First-principles data

formula; space group; system; functional; remark; V/N [Å³ per atom]; measured
GaAlP2; P3m1, #156; -; GGA-PBE; -; 21.0; -
InB4Sb5; Cm; -; PET-OMat-S (machine-learned potential); -; 21.1; -
C14 Laves phase NbFe2; P63/mmc; spins ferromagnetic; r²SCAN; doubtful; 13.7; -
CdPb3S2Te2; Cmm2, #35; -; GGA-PBEsol; -; 28.3; -
face-centered cubic Co; -; -; RPBE; -; 11.2; volume = 11.17 Å³/atom (diffraction)
BiTe; R-3m, #166; +0.75% isotropic strain within the (0001) plane; GGA-PBEsol; -; 31.9; unstrained BiTe (P-3m1): volume = 33.89 Å³/atom (diffraction)
KAlRu2O6; Imm2, #44; +0.5% isotropic strain within the (001) plane; DFT-LDA; -; 10.4; -
α-Hg; -; -; GGA-PBEsol; -; 23.7; volume = 23.35 Å³/atom (diffraction)
gray antimony (Sb); -; -; MACE-MPA-0 (machine-learned potential); -; 32.4; volume = 30.14 Å³/atom (diffraction)
rutile-type MnF2; -; -; PBEsol+U; -; 13.2; volume = 13.11 Å³/atom (diffraction)
YFeNi4Se8; F-43m; -; GGA-PBE; -; 20.7; -
HfMoN2; P-6m2; +2% biaxial strain in the (0001) plane; GGA-PBEsol; -; 10.8; -
SnGeSi2O8; P1; -3% biaxial strain in the (001) plane; r²SCAN; -; 15.9; -
TiSeN2S; I-4m2, #119; -; PET-OMat-S (machine-learned potential); -; 14.6; -
Pb2SiGeN4; P3m1, #156; -1% isotropic strain within the (0001) plane; PBE+D3(BJ); -; 15.5; -
GaAl5N6; P3m1, #156; -; DFT-LDA; -; 10.4; -
PbSiN2; P3m1, #156; -0.5% isotropic strain within the (0001) plane; MACE-MPA-0+D3(BJ) (machine-learned potential); -; 15.8; -
Cu2PbO2; C2/c, #15; -; r²SCAN; -; 15.1; volume = 15.08 Å³/atom (diffraction)
CoNiSi2; Pmm2; -; GGA-PBE; -; 11.5; -
SiO2; P6322, #182; -; SevenNet-0+D3(BJ) (machine-learned potential); -; 15.7; SiO2 (P3221): volume = 12.56 Å³/atom (298 K, diffraction)
Ba2MgB6O12; R-3, #148; under an applied pressure of 1.5 GPa; GGA-PBE; -; 11.7; Ba2MgB6O12 (R-3) at ambient pressure: volume = 11.57 Å³/atom (293 K, diffraction)
Ga3ScO6; R3; -; SevenNet-l3i5 (machine-learned potential); -; 10.5; -
CdCl2-type NiCl2; R-3m, #166; -; rev-vdW-DF2; -; 19.4; volume = 20.31 Å³/atom (diffraction)
Hf4CN3; Cmmm; -1.5% uniaxial strain along [100]; PET-MAD-S 1.6 (machine-learned potential); -; 11.8; -